{"formula": "GdFeO3-type SrRuO3", "observed": "bulk modulus 192 GPa (orthorhombic perovskite, powder, 300 K, high-pressure XRD equation of state)", "xc": "DFT-PBEsol", "bulk modulus B [GPa]": 144}
{"formula": "h-YFeO3", "sg": "P6_3cm", "xc": "r²SCAN+U", "bulk modulus B [GPa]": 170}
{"formula": "Ru2GaGe", "sg": "P4/mmm", "xc": "DFT-r2SCAN", "bulk modulus B [GPa]": 230}
{"formula": "In4Al3N7", "sg": "P3", "xc": "r²SCAN+rVV10", "bulk modulus B [GPa]": 171}
{"formula": "MnVO4", "sg": "I4_1md", "xc": "r²SCAN+U", "bulk modulus B [GPa]": 242}
{"formula": "ScZr5Cu2Ga2Si7S2", "sg": "Pmmn", "xc": "DFT (LDA)", "bulk modulus B [GPa]": 131}
{"formula": "MoPt3", "sg": "C2/m", "xc": "DFT-r2SCAN", "bulk modulus B [GPa]": 288}
{"formula": "Ba3ThB24", "sg": "Im-3m", "xc": "DFT-r2SCAN", "bulk modulus B [GPa]": 166}
{"formula": "CsV7Cr2Sn7Sb4", "sg": "Cmmm", "xc": "r²SCAN+rVV10", "bulk modulus B [GPa]": 41}
{"formula": "Ba4CuZn3Si19", "sg": "R3c", "xc": "DFT-r2SCAN", "bulk modulus B [GPa]": 73}
{"formula": "MoOF4", "sg": "I4", "xc": "r²SCAN+rVV10", "bulk modulus B [GPa]": 20}
{"formula": "ErRu3Si2", "sg": "Imma", "xc": "DFT-r2SCAN", "bulk modulus B [GPa]": 194}
{"formula": "Na7CuMo4O16", "sg": "P2/m", "xc": "DFT-r2SCAN", "bulk modulus B [GPa]": 64}
{"formula": "LiCo14Ni6", "sg": "P-3m1", "xc": "DFT-r2SCAN", "bulk modulus B [GPa]": 196}
{"formula": "Y2Be2MnSi2O10", "sg": "P2_1/c", "xc": "r²SCAN+U", "bulk modulus B [GPa]": 156}
{"formula": "Cu(NO3)2", "sg": "I4_1/a", "xc": "r²SCAN+U+rVV10", "bulk modulus B [GPa]": 24}